formula, space group, case, theory, remark, result, experimental value
low quartz (silicon dioxide), -, "(0001) surface, film thickness 5.5 Å", DFT-PBEsol, -, E_vac − E_CBM 4.78 eV, SiO2 (amorphous): electron affinity 0.9 eV (298 K)
3C-SiC, F-43m, -, DFT-PBE, -, computed band gap 1.37 eV, band gap 2.4 eV (cubic 3C zincblende)
TiCl4, P2/c, -, DFT (LDA), -, volume per atom 22.1 Å3/atom, "TiCl4 (P21/c): volume 29.62 Å³/atom (150 K, diffraction)"
ordered Mg0.6Zn0.4O, "I4/mmm, #139", "In_Zn defect, 25% In doping", HSE03, doubtful, computed widest DOS gap near the Fermi level EF 1.422 eV; total magnetization of the cell 0.111 Bohr magnetons; largest local magnetic moment (spin contribution) 0.026 Bohr magnetons, -
MoSSe, Imm2, -, PET-OMat-S+D3(BJ) (machine-learned potential), -, volume per atom 18.6 Å3/atom, -
indium monoiodide, "Cmcm, #63", "(010) surface, film thickness 18.7 Å", PBE0@PBE, -, VBM depth below vacuum 5.08 eV, -
CuAu-ordered GaAs0.5P0.5, "P-4m2, #115", -, DFT-PBE, doubtful: it includes the strain energy of another functional's geometry, mixing energy relative to GaAs and GaP in the F-43m structure 8.911 meV per atom, -
zinc tin trioxide, "C2/m, #12", -, DFT-PBE, doubtful, static relative permittivity 14.4, -